First-principles data

G0W0+BSE predicts that zinc-blende MgSe ((111)-plane biaxial strain: +2.25%) has an index of refraction n at a wavelength of 589 nm accounting for electron-hole attraction of 2.233. In the lab, unstrained MgSe (rock salt, Fm-3m) shows a refractive index of 2.44 (at 589 nm).

LDA (VWN) predicts that tetragonal Al2BaGaSi (I4mm, No. 107) has a DOS near EF (about ±0.2 eV) of 0.458 states/eV per atom.

r2SCAN gives tetragonal LaNi2P2 (I4/mmm, No. 139) (in the ZrNi2P2 lattice) a DOS near EF (about ±0.2 eV) of 0.278 states/eV per atom.

PET-MAD-S 1.6 (machine-learned potential) predicts that tetragonal BInN2 (P-4m2, No. 115) has an E_form of -0.09 eV atom⁻¹.

PBEsol+D3 gives CdHg3Te4 (Amm2) a V/N of 32.7 Å³ per atom.

r2SCAN gives tetragonal AuFe2Ni3 (P4/mmm, No. 123) (remark: doubtful: it relaxed to a cell whose proportions differ from the given one's by over 8%) a net spin moment of 1.38 μ_B/atom.

r2SCAN gives monoclinic CGeSi4 (Cm, No. 8) a density ρ of 3.250 g/cm3, a mean nearest-neighbor separation of 2.088 Å, a unit-cell edge length a of 12.06 Å, a lattice parameter b of 3.580 Å, a cell length c of 5.143 Å and a conventional unit cell angle β of 115.0 °.

PET-OMat-S (machine-learned potential) predicts that rhombohedral B2Cr (R-3m, No. 166) (remark: without LO-TO splitting) has a maximum zone-center phonon frequency (no LO-TO splitting) of 1046 cm⁻¹.

HISS gives monoclinic AsCoO4 (C2/m, No. 12) ((100)-plane biaxial strain: -2.4%) a calculated Eg of 5.62 eV.

r2SCAN gives GdAsO4 (I41/amd) (remark: without LO-TO splitting) a maximum zone-center phonon frequency (no LO-TO splitting) of 877 cm⁻¹. Measurements on it find a highest zone-centre phonon of 887 cm⁻¹ (polarised Raman).

PBEsol+U+D3(BJ)-ATM gives zinc-blende SZn (F-43m, No. 216) (remark: without LO-TO splitting) a maximum zone-center phonon frequency (no LO-TO splitting) of 295 cm⁻¹. In the lab, it shows a highest zone-centre phonon of 276.9 cm⁻¹ (inelastic neutron scattering at room temperature).

PBEsol gives CaGa3Al (I4mm) (on the lattice of BaGa3Al) an out-of-plane (c-axis) ρλ product of 24.16 10⁻¹⁶ Ω m².

PBEsol gives ilmenite-type MgO3Si (uniaxial ε_[1-100] = +1.5%, ε⊥ = 0) (remark: without LO-TO splitting) a maximum zone-center phonon frequency (no LO-TO splitting) of 764 cm⁻¹. Experimentally, unstrained MgO3Si (R-3) has a highest zone-centre phonon of 802 cm⁻¹ (powder, 293 K, Raman spectroscopy).

SCAN+rVV10 predicts that WO3 (P-421m) (+0.75% biaxial strain in the (001) plane) has a strain-induced change in total energy of 0.373 meV per atom and a ⟨σ∥⟩ (tension positive) of 1.132 GPa.

r2SCAN+SOC predicts that AcInTe2 (P21/m) has a V/N of 34.3 Å³ per atom.

PBEsol predicts that tetragonal Au2Zn (I4/mmm, No. 139) has a V/N of 15.9 Å³ per atom.